Simulation summary

| Formula | Symmetry | Case | Functional | Remark | Result | experiment |
|---|---|---|---|---|---|---|
| HfZrO<sub>4</sub> | Pmma | - | PBEsol | - | theoretical band gap 4.3 eV | - |
| PtTe2 | P-3m1 | - | r2SCAN+rVV10 | - | DOS near E<sub>F</sub> (about ±0.2 eV) 0.383 states/eV per atom; average Fermi velocity 5.570 10⁵ m/s | - |
| TaVP2 | C2 | +0.5% biaxial strain in the (001) plane | r2SCAN | - | a 4.629 Å; unit-cell parameter b 11.12 Å; c 7.225 Å; mass density 8.289 g cm⁻³; average nearest-neighbor distance 2.427 Å; distance from tantalum to the closest atom in its first coordination shell 2.479 Å | - |
| FePt2Ni | Cmmm | +2% biaxial strain in the (001) plane | EAM (force field) | - | V/N 13 Å³ per atom | - |
| Ba₂CuTeO₆ | #139 | - | PBEsol | - | theoretical band gap 0.0 eV | - |
| MgZnO<sub>2</sub> | Pmc2<sub>1</sub> | - | PBE0@PBE | - | theoretical direct band gap 4.474 eV | MgZnO2 (alloy, P63mc): band gap = 4.5 eV (film) |
| Ni5MoO8 | C2/m | - | PBE+U | - | V/N 11 Å³ per atom | - |
| Hg<sub>2</sub>SSe | P3m1 | - | PBEsol | doubtful | VRH shear modulus G 14.04 GPa; Young's modulus E in the Hill approximation 38.81 GPa; elastic constant C<sub>11</sub> 74.01 GPa; elastic constant C<sub>12</sub> 48.90 GPa; elastic constant C<sub>13</sub> 39.61 GPa; elastic constant C<sub>33</sub> 87.93 GPa | - |
| alpha-Si<sub>3</sub>N<sub>4</sub> | - | [0001], [1-100] shear strain component = +5.4% | PBEsol | - | average electron effective mass 0.66 mₑ | Si3N4 (amorphous): electron mass = 0.5 m_e (film, approximate value) |
| Sb<sub>2</sub>Te<sub>3</sub> | R-3m | under 1 GPa | PBE+D3(BJ) | - | a 4.247 Å; c 29.54 Å; mass density 6.763 g cm⁻³; average nearest-neighbor distance 3.023 Å; distance from tellurium to the closest atom in its first coordination shell 2.995 Å; longest Te–neighbour distance in the first coordination sphere 3.133 Å | Sb2Te3 (R-3m) at ambient pressure: a = 4.264, c = 30.424 Å; Sb2Te3 (tetradymite, R-3m) at ambient pressure: density = 6.44 g/cm³ |
| BaPbTi<sub>2</sub>O<sub>6</sub> | Pmm2 | (100)-plane biaxial strain: +3% | AM05 | doubtful: it relaxed to a cell whose proportions differ from the given one's by over 8% | theoretical direct band gap 2.303 eV | - |
| CrNbS4 | - | sheet | PBE | - | a 3.352 Å; unit-cell parameter b 5.758 Å; average nearest-neighbor distance 2.397 Å; height difference Δz between the highest and lowest atoms 2.994 Å | - |